With GGA-PBEsol, we obtain for lithium rhenate(VII) (LiReO₄) (space group Fd3̄m, no. 227) a cell volume per atom of 13.8 A^3/atom. Experimentally, LiReO4 (P-1) has a volume of 14.47 Å³/atom (diffraction).
Calculations on Pb3SO6 (space group P21/m) with rev-vdW-DF2 yield a lattice constant a of 7.174 Å, a cell parameter along the b axis of 5.812 Å, a c-axis length of 8.138 Å, a density of 7.530 g/cm3, a ⟨dNN⟩ of 1.879 Å and a lattice parameter β (conventional cell) of 103.0 deg. Experiment gives it a = 7.168, b = 5.771, c = 8.036 Å (diffraction, on the paper's own axes) and a density of 7.6 g/cm³ (β, monoclinic).
Calculations on ordered Sn₀.₅Ge₀.₅Te (space group R3̄m, no. 166) (biaxial ε∥ = +2.4%, (0001) plane) with MACE-MPA-0 (machine-learned potential) yield a cell volume per atom of 30.4 A^3/atom.
With r²SCAN, we obtain for RuZrPb₂O₆ (space group P4/mmm, no. 123) a total magnetic moment per atom of 0.20 μB/atom.
Calculations on Al₂YLaO₆ (space group P4/mmm, no. 123) (+1.6% uniaxial deformation along [001], cell otherwise fixed) with SevenNet-l3i5 (machine-learned potential) yield a lowest q = 0 optical phonon frequency ν_opt (minus sign if imaginary) of -171.6 1/cm.
With EAM (force field), we obtain for NiPtCo₆ (space group P4/mmm, no. 123) a C44 of 96.02 GPa, a Voigt-Reuss-Hill Poisson ratio ν_VRH of 0.352, a polycrystalline P-wave velocity of 4.861 km s⁻¹, a shear sound speed (polycrystalline) of 2.322 km s⁻¹ and a ΘD (elastic) of 344.9 K.
Calculations on ordered NbWS₃.₅Se₀.₅ (space group P3m1, no. 156) (+1.5% strain applied along the [11̄00] axis) with PBE+D3(BJ) yield a strain energy of 2.219 meV/atom and a uniaxial stress (tension positive) of 2.768 GPa.
With MACE-MPA-0 (machine-learned potential), we obtain for Cd2AgBiO4 (space group Pmc21) a lowest q = 0 optical phonon frequency ν_opt (minus sign if imaginary) of -29.14 1/cm.
Calculations on ordered In₀.₅Al₁.₅O₃ (space group R3̄, no. 148) with GGA-PBE yield a lowest q = 0 optical phonon frequency ν_opt (minus sign if imaginary) of 131.6 1/cm.
With SCAN, we obtain for cubic lanthanum aluminum oxide (space group Pm3̄m, no. 221) (biaxial ε∥ = +1.5%, (110) plane) a cell volume per atom of 11.0 A^3/atom. As measured, unstrained LaAlO3 (Pm-3m) has a volume of 11.11 Å³/atom (diffraction).
Calculations on Tl₅Th₃ (space group Cmcm, no. 63) (biaxial ε∥ = -0.5%, (001) plane) with r²SCAN yield a DOS near EF (about ±0.4 eV) of 0.553 states/eV per atom, a strain energy of 0.635 meV/atom and an average in-plane stress (tensile positive) of -0.676 GPa.
Calculations on ordered W₀.₅Mo₀.₅O₃ (space group P4cc, no. 103) (biaxial ε∥ = -0.5%, (100) plane) with GGA-PBEsol yield a lowest q = 0 optical phonon frequency ν_opt (minus sign if imaginary) of -189.8 1/cm.
With EAM (force field), we obtain for NiCoFe₁₄ (space group Cmmm, no. 65) a lowest q = 0 optical phonon frequency ν_opt (minus sign if imaginary) of 81.17 1/cm.
With GGA-PBE, we obtain for MoTiSe₄ (space group Imma, no. 74) a DOS near EF (about ±0.4 eV) of 0.632 states/eV per atom.
Calculations on NiPtMnFe₃ (space group P4mm, no. 99) with GGA-PBEsol (remark: doubtful) yield a DOS near EF (about ±0.2 eV) of 0.883 states/eV per atom, a spin polarisation near the Fermi level of -2.67 % and a highest spin moment of any atom of 2.625 Bohr magnetons.
Calculations on PdMg (space group Pm3̄m, no. 221) (in the MgAg lattice) with GGA-PBE yield a calculated band gap of 0.00 eV.